First-principles data

| Crystal | Symmetry | System | Theory | Remark | Result | experimental value |
|---|---|---|---|---|---|---|
| reidite (ZrSiO4) | I41/a | P = 16 GPa | HSE06 | - | calculated minimum direct band gap 6.368 eV; 50th-percentile optical transition energy 12.29 eV | - |
| Ni6BBi2 | Fm-3m | - | r²SCAN | - | lattice parameter a 7.770 Å; ρ 11.06 g/cm^3; mean distance to the closest neighbouring atom 2.145 Å; minimum first-shell coordination distance d_min of B 1.972 Å; largest B–ligand distance in the first coordination shell 1.972 Å | - |
| AlB2N2P | P3m1 | at 6 GPa | PBEsol | - | volume 9.2 Å^3/atom | - |
| orthorhombic Nb11W | Immm | - | PET-MAD-S 1.6 (machine-learned potential) | - | volume 18.0 Å^3/atom | - |
| La2TaNbO8 | P2 | - | MACE-MPA-0 (machine-learned potential) | without LO-TO splitting | maximum zone-center phonon frequency (no LO-TO splitting) 745 cm⁻¹ | - |
| tetragonal ScFe2Ga4 | I4/mmm | P = 4 GPa | MS1 | - | net spin moment 0.53 μ_B/atom | - |
| Ge2S2SeTe | Cm | - | r2SCAN+rVV10 | - | mean distance d_avg of the 6 nearest atoms from the Ge site 2.569 Å | - |
| hexagonal CeZnIn | P63/mmc | - | PBEsol+SOC | - | net spin moment 0.24 μ_B/atom | - |
| monoclinic C6Br6 | P21/c | -1.5% (100) biaxial strain | HSE06+D3 | - | lattice parameter a 8.709 Å; b-axis length 4.103 Å; cell length c 17.03 Å; ρ 3.363 g/cm^3; mean distance to the closest neighbouring atom 1.634 Å; minimum first-shell coordination distance d_min of C 1.397 Å | - |
| rhombohedral Li6UO6 | R-3m | - | HSE06 | - | calculated minimum direct band gap 4.117 eV | - |
| MgIn2HfO6 | R-3 | - | HSE06 | - | calculated band gap 4.25 eV | - |
| tetragonal MnFeNi4Ga2 | P4/mmm | +3% uniaxial strain parallel to [001] | r²SCAN | - | average transverse strain -1.278 % | - |
| orthorhombic Y3ZrAs4 | Cmmm | - | rev-vdW-DF2 | - | calculated band gap 0.00 eV | - |
| monoclinic MgPbZn2Se2S2 | Cm | - | PBEsol | - | lowest zone-center optical phonon frequency (negative if imaginary) 29.37 cm⁻¹; mean clamped-ion dielectric constant 8.263; n_avg (long-wavelength limit, mean over directions) 2.874 | - |
| trigonal Li2Ta2SeTe3 | P3m1 | - | MN15-L | doubtful | hole eff. mass (directional harmonic avg.) 0.421 m_e | - |
| orthorhombic RuIrNi2Al4 | Pmm2 | +0.75% (001) biaxial strain | r²SCAN | - | lattice parameter a 3.005 Å; b-axis length 4.143 Å; cell length c 8.176 Å; ρ 8.460 g/cm^3; mean distance to the closest neighbouring atom 2.503 Å; minimum first-shell coordination distance d_min of Ir 2.535 Å | - |
| monoclinic Ta2Mo9 | C2/m | - | LDA | - | calculated band gap 0.00 eV | - |
| Cr7Ge | Pm-3 | - | LDA (VWN) | - | electronic density of states near the Fermi level (within about 0.2 eV) 0.969 states/eV per atom | - |
| tetragonal SrAl2S4 | I422 | - | PET-MAD-S 1.6 (machine-learned potential) | - | E_form -1.70 eV per atom | - |
| PdPtB | P2/m | +2.25% biaxial strain in the (001) plane, other dimensions held | r2SCAN+SOC | - | electronic density of states near the Fermi level (within about 0.2 eV) 0.286 states/eV per atom | - |
| VFeRhPt | Pmmm | - | OFR2 | doubtful | electronic density of states near the Fermi level (within about 0.2 eV) 0.501 states/eV per atom; average band velocity magnitude at EF 3.856 10⁵ m/s; spin polarisation in the vicinity of the Fermi level -63.16 %; largest single-site spin moment (m_max) 2.657 μB | - |
| cinnabar-type HgTe | - | -3.6% uniaxial strain parallel to [0001] | WC | - | strong-absorption edge at α = 10 × 10⁴ cm⁻¹ 1.645 eV; R at 589 nm 53.42 %; real part of the complex refractive index at 589 nm 5.123; extinction coefficient κ (λ = 589 nm) 2.551; real part of the complex refractive index at 193 nm 1.102; extinction coefficient κ (λ = 193 nm) 1.608 | unstrained HgTe (F-43m): refractive index = 3.7 |
| BN | F-43m | - | PET-OMAD-S+D3(BJ) (machine-learned potential) | - | volume 5.8 Å^3/atom | volume = 5.91 Å³/atom (diffraction) |
| D022 NbAl3 | I4/mmm | +2% (110) biaxial strain | r²SCAN | - | lattice parameter a 3.864 Å; cell length c 8.749 Å; ρ 4.422 g/cm^3; mean distance to the closest neighbouring atom 2.698 Å; minimum first-shell coordination distance d_min of Al 2.698 Å; largest Al–ligand distance in the first coordination shell 2.918 Å | unstrained NbAl3 (DO22, I4/mmm): density = 4.5 g/cm³ (approximate); unstrained NbAl3 (D0_22, I4/mmm): a = 3.845, c = 8.601 Å |